DFT results

GeSi2C2Sn (I-4m2), As substituting for Sn, 1 in 5 by MACE-MPA-0 (machine-learned potential) (remark: doubtful: it relaxed to a cell whose proportions differ from the given one's by over 8%) => substitution energy 1.11 eV
L12 AuCu3 (Pm-3m) by PET-MAD-S 1.6 (machine-learned potential) => volume 13.1 Å³/atom; vs expt.: volume 13.08 Å³/atom (diffraction)
In<sub>2</sub>Ga<sub>5</sub>P<sub>7</sub> (Imm2), Ga-site Hg (site 1 of 3), 10% Hg-doped by LDA (remark: doubtful) => net spin moment of the cell 0.032 μB, largest spin moment on one atom 0.005 μB
InBi, thin film exposing the (110) face, approximately 10 Å thick by PBE => lattice constant a 4.846 Å, lattice constant b 6.854 Å, mean distance to the nearest neighbour 2.949 Å, height between the outermost atoms 7.924 Å